DFT results

At the HSE06@PBE level, orthorhombic AlGa2N3 (Imm2, #44) shows a calculated energy gap of 3.78 eV. Experiment gives AlGa2N3 (alloy, P63mc) a band gap of 4.09 eV (film, photoluminescence peak).
At the r2SCAN+D3(BJ) level, a sheet of CdGeBr6 (R3) (3 layers) shows a cleavage energy Ecl of 0.20 J m-2.
According to GGA-PBE, a (11-20)-oriented surface of trigonal ordered Cd0.5Zn0.5Se (P3m1, #156) (4.2 Å film) has an ionization potential of 5.98 eV.
According to GGA-PBEsol, cubic CoIr3 (Pm-3m, #221) has a heat of formation of 0.04 eV/atom.
At the r²SCAN level, a neutral vacant zirconium site (14-fold site) in monoclinic PtSi4TiZr2 (Pm, #6) (32-atom cell) (remark: doubtful: the average over energy may be far from the value at the Fermi level itself, and can even change the other way) shows a DOS within ~0.4 eV of EF of 0.478 states/eV per atom.
At the SCAN level, a neutral Si-on-Ge antisite in GeSi2O6 (C2) (36-atom cell, from the pure elements) (remark: doubtful: it includes the strain energy of another functional's geometry) shows a ΔEf of -4.07 eV.
According to LAK, lanthanum zirconate pyrochlore (remark: doubtful: it includes the strain energy of another functional's geometry) has a heat of formation of -3.91 eV/atom. When it is measured, the formation enthalpy is -4102 kJ/mol (powder, 298 K, high-temperature oxide melt drop solution calorimetry).
According to HSE06@PBE, monoclinic sodium antimonite (NaSbO2) (C2/c, #15) has a calculated Eg^dir of 2.335 eV.
At the GGA-PBE level, a (10-10)-oriented surface of hexagonal gallium selenide (GaSe) (P6_3/mmc, #194) (13.1 Å film) shows a DOS within ~0.2 eV of EF of 0.355 states/eV per atom.
At the PBE+D3(BJ) level, a neutral S-on-W antisite in WMoS2Se2 (Cm) (36-atom cell, from the pure elements) shows a ΔEf of 5.87 eV.
At the r²SCAN level, a freestanding sheet of BiI6Sb shows a mean 2D Young's modulus of 12.57 N/m.
According to r²SCAN, the (11-20) surface of GaAlAsSb (R3m) (8.3 Å film) (remark: doubtful: it includes the strain energy of another functional's geometry) has a specific surface energy of 0.63 J m-2.
According to SCAN, TaWS4 (P-6m2) has a DOS within ~0.4 eV of EF of 0.323 states/eV per atom.
According to HSE, monoclinic ordered Sn0.25Si0.75O2 (C2, #5) has a calculated maximum gap around the Fermi energy of 5.434 eV and a calculated HOMO-LUMO gap of 5.434 eV.
At the GGA-PBEsol level, the (010) surface of FeNiB2 (P21/m) (7.5 Å film) (remark: doubtful) shows an average distance from each atom to its closest neighbor of 1.918 Å, a film thickness measured between the outermost atomic centers of 5.936 Å and a minimum interatomic distance of 1.759 Å.
At the LAK level, monoclinic Cd2MgTe3 (Cm, #8) shows an effective mass of electrons of 0.14 m_e.
At the DFT-LDA level, the (11-20) surface of BaCuP (P63/mmc) (8.2 Å film) shows an ionization potential of 3.09 eV.
According to HSE06@PBE, a (100)-oriented surface of tetragonal HgK2O2 (I4/mmm, #139) (5.8 Å film) has a calculated Eg^dir of 1.916 eV.
According to RPBE, the (110) surface of RbAu (Pm-3m) (14.8 Å film) (remark: doubtful: it includes the strain energy of another functional's geometry) has a specific surface energy of 0.09 J m-2.
According to r²SCAN, a (110) film of Co (about 8 Å thick, with Ni for the outermost Co) has an E_vac − EF of 4.46 eV.
At the GGA-PBEsol level, a neutral cobalt-on-silicon antisite defect in tetragonal CoLaSi (P4/nmm, #129) (24-atom cell) shows a DOS within ~0.4 eV of EF of 0.850 states/eV per atom.
At the DFT-LDA level, a sheet of GeSb2Se4 (remark: doubtful) shows an ionization potential of 4.96 eV.
At the GGA-PBEsol level, a (100)-oriented surface of D022 vanadium trialuminide (3.8 Å film) shows an E_vac − EF of 4.44 eV.
According to GGA-PBEsol, a tin substitutional on aluminum in trigonal Al3As3In3P2Sb (P31m, #157) (1 in 9) (remark: doubtful) has a substitutional energy of 1.21 eV.